At the DFT (PBEsol) level, monoclinic CdMg$_2$Te$_4$Zn (Cm) (+0.75% uniaxial strain along [010]) (remark: without LO-TO splitting) shows a highest zone-center phonon of 262 cm⁻¹.
According to r2SCAN meta-GGA, L12 Au$_3$Cu (-4.5% uniaxial strain along [111]) (remark: without LO-TO splitting) has a highest zone-center phonon of 171 cm⁻¹.
According to r2SCAN meta-GGA, rhombohedral CdSe$_4$Zn$_3$ (R3m) (-1.2% biaxial strain in the (11-20) plane) (remark: without LO-TO splitting) has a highest zone-center phonon of 241 cm⁻¹.
At the HSE06 hybrid DFT level, Na4H2O2BrCl (Pm) (-3% uniaxial strain along [010]) (remark: without LO-TO splitting) shows a highest zone-center phonon of 3819 cm⁻¹.
According to DFT (PBEsol), cubic IrMgMoRu (F-43m) (on the lattice of MgTaRuIr) (remark: without LO-TO splitting) has a highest zone-center phonon of 327 cm⁻¹.
At the HSE06 hybrid DFT level, cubic NiSiTa (F-43m) (at 5 GPa) (remark: without LO-TO splitting) shows a highest zone-center phonon of 326 cm⁻¹.
According to r2SCAN meta-GGA, hexagonal CaOTeZn (P6$_3$mc) (remark: without LO-TO splitting) has a highest zone-center phonon of 589 cm⁻¹.
At the vdW-DF-cx level, trigonal I$_2$Sr$_2$Te (P-3m1) (+2% biaxial strain in the (0001) plane) (remark: without LO-TO splitting) shows a highest zone-center phonon of 151 cm⁻¹.
At the DFT (PBEsol) level, hexagonal Li$_3$P (P6$_3$/mmc) (at 12 GPa) (remark: without LO-TO splitting) shows a highest zone-center phonon of 607 cm⁻¹.
At the DFT (PBEsol) level, monoclinic O$_5$SbV (C2/c) (remark: without LO-TO splitting) shows a highest zone-center phonon of 929 cm⁻¹.
At the DFT (PBEsol) level, zinc-blende SZn (F-43m) (+1.6% biaxial strain in the (110) plane) (remark: without LO-TO splitting) shows a highest zone-center phonon of 271 cm⁻¹. As measured, unstrained SZn (F-43m) has a highest zone-centre phonon of 277 cm⁻¹ (Raman scattering at room temperature).
At the PET-OMat-S (machine-learned potential) level, trigonal Mn$_2$Sb$_2$Sr (P-3m1) (remark: not the ground state; doubtful: it relaxed to a cell whose proportions differ from the given one's by over 8%; without LO-TO splitting) shows a highest zone-center phonon of 190 cm⁻¹.
At the rev-vdW-DF2 level, infinite-layer CaCuO$_2$ (remark: without LO-TO splitting) shows a highest zone-center phonon of 592 cm⁻¹. As measured, CaCuO2 (infinite-layer, P4/mmm) has a highest zone-centre phonon of 573 cm⁻¹ (film, 300 K, infrared reflectivity).
At the DFT (PBEsol) level, tetragonal CoTi$_5$ (P4/mmm) (remark: without LO-TO splitting) shows a highest zone-center phonon of 296 cm⁻¹.
At the DFT (PBEsol) level, tetragonal HfSc$_3$Zn$_4$ (P4/mmm) (remark: without LO-TO splitting) shows a highest zone-center phonon of 215 cm⁻¹.
At the DFT (PBEsol) level, trigonal HgMgSeTe (P3m1) (remark: without LO-TO splitting) shows a highest zone-center phonon of 279 cm⁻¹.